Task: estimate the PBEsol result for the (11-20) surface of CuFeSb (R3m) (4.1 Å film).
Answer: net magnetization 0.91 μB/atom

When EuRu2As2 (I4/mmm) is measured, the saturation moment per atom is 1.352 μB (polycrystal, 2 K, SQUID magnetometry in 10 kOe).
Task: estimate the r²SCAN result for the europium ruthenium arsenide EuRu2As2 (I4/mmm, tetragonal).
Answer: net magnetization 1.38 μB/atom

Q: What does r²SCAN give for a (001) slab of potassium osmium bromide K2OsBr6 (C2/m, monoclinic) (11.9 Å slab)?
A: The net magnetization is 0.22 μB/atom.

Task: estimate the HSEsol result for the potassium gadolinium palladium oxide KGdPdO3 (C2/m, monoclinic).
Answer: net magnetization 1.17 μB/atom

Q: What does HSE06+D3(BJ) give for Mo2Se5TeV (Cm, monoclinic)?
A: The net magnetization is 0.11 μB/atom.

Q: What does r²SCAN give for a (100) slab of intermetallic Co3Ag2Al (C2/m, monoclinic) (4.1 Å slab)?
A: The net magnetization is 0.93 μB/atom.

Task: estimate the MVS result for a (001) slab of NaCl-type NpS (8.1 Å slab).
Answer: net magnetization 2.02 μB/atom

Q: What does r²SCAN give for the (100) surface of YMnFeSi2 (I-4m2) (7.7 Å film)?
A: The net magnetization is 0.94 μB/atom.

Task: estimate the PBEsol result for a (110) slab of intermetallic Ru2CoNi2Al5 (P4/mmm, tetragonal) (4.2 Å slab) (remark: doubtful).
Answer: net magnetization 0.01 μB/atom

Q: What does vdW-DF-cx give for the copper bismuth oxide Cu2BiO4 (I41/a, tetragonal)?
A: The net magnetization is 0.01 μB/atom.

Q: What does HSEsol give for a (001) slab of yttrium nickel fluoride Y2NiF8 (C2/m, monoclinic) (8.6 Å slab)?
A: The net magnetization is 0.18 μB/atom.

Task: estimate the EV93 result for a (110) slab of indium vanadium oxide In2V2O7 (C2/m, monoclinic) (15.4 Å slab).
Answer: net magnetization 0.06 μB/atom

Task: estimate the HSE06 result for the nickel germanide Ni5Ge (Cmmm, orthorhombic).
Answer: net magnetization 0.57 μB/atom

Task: estimate the HSE06 result for a (10-10) slab of iron cobalt germanide Fe2Co3Ge (P-3m1, trigonal) (3.4 Å slab) (remark: doubtful: the cells may be in different spin or electronic states, so their differences needn't come from the stated change).
Answer: net magnetization 2.03 μB/atom

Task: estimate the PBEsol result for Co4Fe3Mn5Si2Sn2 (I-42m, tetragonal).
Answer: net magnetization 0.94 μB/atom

Task: estimate the HSE06 result for a (11-20) slab of intermetallic Fe2CoNi (R3m, rhombohedral) (4.9 Å slab).
Answer: net magnetization 2.30 μB/atom

Q: What does LDA give for intermetallic Mn2AgAl3 (P4/mmm, tetragonal)?
A: The net magnetization is 0.80 μB/atom.

Q: What does PBEsol give for a (110) slab of intermetallic CoFe (ca. 8 Å thick, outermost iron exchanged for platinum)?
A: The net magnetization is 1.64 μB/atom.

Q: What does PBEsol give for intermetallic ZrFeNi4 (F-43m, cubic)?
A: The net magnetization is 0.61 μB/atom.

Task: estimate the v2-sregTM result for intermetallic Ni5Cu2 (C2/m, monoclinic).
Answer: net magnetization 0.38 μB/atom

Q: What does r²SCAN give for intermetallic Pt5Ni (P-62m, hexagonal)?
A: The net magnetization is 0.47 μB/atom.

Task: estimate the r²SCAN result for intermetallic MnFe4 (Fmmm, orthorhombic).
Answer: net magnetization 2.85 μB/atom

Q: What does HSE03 give for the (101) surface of Mn5ZnGa4 (P4/mmm) (7.9 Å film)?
A: The net magnetization is 2.02 μB/atom.

Q: What does r²SCAN give for a (100) slab of vanadium hafnium molybdenum oxide V2HfMoO8 (Cmm2, orthorhombic) (9.8 Å slab)?
A: The net magnetization is 0.17 μB/atom.